Calculated properties

BIBO (bismuth triborate), uniaxially strained by -2.4% along [001] by DFT (r2SCAN) (remark: without LO-TO splitting) → highest Γ-point phonon frequency 1481 1/cm [experiment: unstrained BiB3O6 (C2): highest zone-centre phonon = 1484 cm⁻¹ (single crystal, 300 K, polarized infrared reflectivity)]
Al4P2AsSb (P-42m) by GFN1-xTB (tight binding) (remark: without LO-TO splitting) → highest Γ-point phonon frequency 392 1/cm
CdGa2O4 (R3m) by MACE-MPA-0 (machine-learned potential) (remark: without LO-TO splitting) → highest Γ-point phonon frequency 663 1/cm
Ti3InN (Pm-3m), +2.25% uniaxial strain along [110] by DFT (PBEsol) (remark: without LO-TO splitting) → highest Γ-point phonon frequency 622 1/cm
Ga2Al2AsSb3 (P-4m2) by DFT (PBE) (remark: without LO-TO splitting) → highest Γ-point phonon frequency 335 1/cm
rock-salt barium sulfide, uniaxially strained by +2% along [110] by AM05 (remark: without LO-TO splitting) → highest Γ-point phonon frequency 155 1/cm [experiment: unstrained BaS (Fm-3m): highest zone-centre phonon = 150 cm⁻¹ (infrared reflection TO mode)]
KVO2 (P4/mmm) by MACE-MPA-0 (machine-learned potential) (remark: without LO-TO splitting) → highest Γ-point phonon frequency 655 1/cm
LiBa2LaTi4O12 (I4/mmm) by SevenNet-l3i5 (machine-learned potential) (remark: without LO-TO splitting) → highest Γ-point phonon frequency 793 1/cm